Computed values

Within r2SCAN+rVV10, BaSrHf₂O₆ (No. 225) is found to have a volume per atom of 14.2 A^3/atom.

Ir₂Te (No. 194) (cell parameters taken from Pt₂Te) was studied in SevenNet-l3i5 (machine-learned potential), where its bulk elastic modulus equals 162 GPa.

Within rVV10, NbSn₂Se₂S₄ (No. 12) is found to have a DOS within ~0.2 eV of EF of 0.322 states/eV per atom.

Within r2SCAN+D3(BJ), C10H6Se2 (P-1) is found to have a computed electronic band gap of 2.36 eV.

Within PET-OMAD-S+D3(BJ) (machine-learned potential), SnPtS₄ (No. 156) (-3% (0001) biaxial strain) (remark: doubtful: it relaxed to a cell whose proportions differ from the given one's by over 8%) is found to have a volume per atom of 18.3 A^3/atom.

Within TASK, Y₂ZnSnO₆ (No. 12) is found to have a median of the energy distribution of optical transitions of 10.32 eV.

Within rVV10, NiOF₃ (No. 12) (remark: without LO-TO splitting) is found to have a highest-frequency Γ mode without LO–TO splitting of 1573 cm⁻¹.

Within WC, Fe10Ga5Si (Immm) is found to have a magnetization M of 1.05 μB/atom.

SrMgSCl₂ (No. 10) was studied in rVV10 (remark: without LO-TO splitting), where its highest-frequency Γ mode without LO–TO splitting equals 295 cm⁻¹.

Within HSE12, Cu₄Si (No. 87) (+0.5% uniaxial deformation along [110]) is found to have a volume per atom of 12.0 A^3/atom.

Within HSE06+D3, C₈H₁₀S₄ (No. 4) is found to have a mass density of 1.518 g/cc, an average nearest-neighbour interatomic distance of 1.226 Å, a unit cell dimension a of 6.198 Å, a unit-cell edge length b of 14.24 Å, a c-axis lattice parameter of 6.244 Å and a conventional unit cell angle β of 111.4 deg.

Within SevenNet-0 (machine-learned potential), UZnGa (P63/mmc) is found to have a volume per atom of 18.4 A^3/atom.

C₆H₁₂N₂S₄ (No. 2) (under 2 GPa pressure) was studied in mTASK, where its CBM effective mass equals 0.57 m0.

Within DFT-HSE06, NiVO₄ (No. 13) (under 4.5 GPa pressure) is found to have a maximum atom-resolved spin moment of 0.916 μ_B.

Measurements on Pd3Sn (Pm-3m) find a volume of 15.71 Å³/atom (diffraction). atokite (Pd₃Sn) was studied in PET-OMAD-S (machine-learned potential), where its volume per atom equals 15.7 A^3/atom.

C12H12S4 (P21/c) was studied in optB88-vdW, where its computed electronic band gap equals 1.41 eV.